{"compound": "V2TaSn", "space_group": "Cmcm, orthorhombic", "method": "r²SCAN", "volume [Å³ per atom]": 16.2}
{"compound": "ZrVAl2", "space_group": "P4/mmm, tetragonal", "method": "r2SCAN+SOC", "density of states within about 0.2 eV of the Fermi level [states/eV per atom]": 0.616}
{"compound": "Ba5P4", "space_group": "Cmce, orthorhombic", "system": "(001) plane strained biaxially by -1.5%", "method": "r²SCAN", "volume [Å³ per atom]": 32.2, "experiment": "unstrained Ba5P4 (Pnma): volume = 32.10 Å³/atom (diffraction)"}
{"compound": "CsCd4As3", "space_group": "P4/mmm, tetragonal", "method": "SCAN+rVV10", "volume [Å³ per atom]": 27.3, "experiment": "volume = 27.29 Å³/atom (200 K, diffraction)"}
{"compound": "WSTe", "space_group": "R3m, rhombohedral", "system": "(0001) plane strained biaxially by +2%", "method": "SevenNet-0+D3(BJ) (machine-learned potential)", "volume [Å³ per atom]": 20.7}
{"compound": "Ba2CuPdGe6", "space_group": "Amm2, orthorhombic", "method": "GGA-PBEsol", "remark": "without LO-TO splitting", "highest zone-center phonon frequency [cm⁻¹]": 209}
{"compound": "KBrF2", "space_group": "P63/mmc, hexagonal", "method": "rMGGAC", "hole mass (harmonic mean over directions) [m_e]": 2.497}
{"compound": "Lu3ScN2O3", "space_group": "Cm, monoclinic", "method": "r²SCAN", "mean electronic relative permittivity": 5.071, "long-wavelength refractive index (mean over directions)": 2.252}
{"compound": "Hf2SnSb3", "space_group": "P-4m2, tetragonal", "system": "(100) plane strained biaxially by +1.5%", "method": "GGA-PBEsol", "volume [Å³ per atom]": 23.5}
{"compound": "Ba3Be3AsP2H3", "space_group": "R3, rhombohedral", "method": "GGA-PBEsol", "mean electronic relative permittivity": 9.538, "long-wavelength refractive index (mean over directions)": 3.088}
{"compound": "BaNbSbO6", "space_group": "Cm, monoclinic", "method": "MACE-MPA-0+D3(BJ) (machine-learned potential)", "volume [Å³ per atom]": 16.2}
{"compound": "Sn2Pb2S2TeSe", "space_group": "Pm, monoclinic", "system": "+1.2% strain applied along the [100] axis", "method": "rVV10", "remark": "without LO-TO splitting", "highest zone-center phonon frequency [cm⁻¹]": 241}
{"compound": "VPd2Au", "space_group": "P4/mmm, tetragonal", "method": "BLYP", "formation energy [eV per atom]": -0.21}
{"compound": "wurtzite BeO", "space_group": "P63mc, hexagonal", "system": "applied [1-100]–[11-20] shear of +6.75%", "method": "GGA-PBEsol", "lowest optical phonon at the zone centre (negative if imaginary) [cm⁻¹]": 314.3, "mean electronic relative permittivity": 3.133, "long-wavelength refractive index (mean over directions)": 1.770, "experiment": "unstrained BeO (hexagonal, P63mc): refractive index = 1.719 (293 K); unstrained BeO (wurtzite, P63mc): electronic permittivity = 2.95"}
{"compound": "AgSn2", "space_group": "Fm-3m, cubic", "method": "HSEsol", "volume [Å³ per atom]": 24.6}
{"compound": "Fr2WOCl5", "space_group": "I4mm", "system": "at 2 GPa", "method": "GGA-PBEsol", "volume [Å³ per atom]": 26.6}
{"compound": "AgCoIn2Bi2", "space_group": "F222", "method": "GGA-PBEsol", "lowest optical phonon at the zone centre (negative if imaginary) [cm⁻¹]": 27.70}
{"compound": "cubic GeSe", "method": "r2SCAN+rVV10", "volume [Å³ per atom]": 21.9, "experiment": "GeSe (Pnma): volume = 22.91 Å³/atom (diffraction)"}
{"compound": "4H hexagonal Ag", "system": "+1.2% strain applied along the [11-20] axis", "method": "GGA-PBEsol", "density of states within about 0.2 eV of the Fermi level [states/eV per atom]": 0.274, "mean Fermi velocity [10⁵ m/s]": 13.48, "energy relative to the unstrained cell [meV/atom]": 0.786, "uniaxial stress, positive in tension [GPa]": 1.230}
{"compound": "CoRh3Si8", "space_group": "P422", "method": "MS2", "remark": "doubtful: it includes the strain energy of another functional's geometry", "formation energy [eV per atom]": -0.30}
{"compound": "LaLuIr4B4N2", "space_group": "Cmmm, orthorhombic", "method": "r²SCAN", "density of states within about 0.4 eV of the Fermi level [states/eV per atom]": 0.170, "highest zone-centre vibration of the computed cell [cm⁻¹]": 1142}
{"compound": "RePt3", "space_group": "I4/mmm, tetragonal", "method": "GGA-PBEsol", "volume [Å³ per atom]": 14.7}
{"compound": "Mg2Al2S2Se3", "space_group": "P-3m1", "system": "-3% uniaxial strain along [1-100]", "method": "GLLB-SC", "calculated smallest direct gap [eV]": 3.082}
{"compound": "MnVCo6Si4", "space_group": "C2/m", "method": "optB86b-vdW", "density of states within about 0.4 eV of the Fermi level [states/eV per atom]": 0.793, "spin polarisation near the Fermi level [%]": -4.48, "largest spin moment on one atom [μB]": 3.053}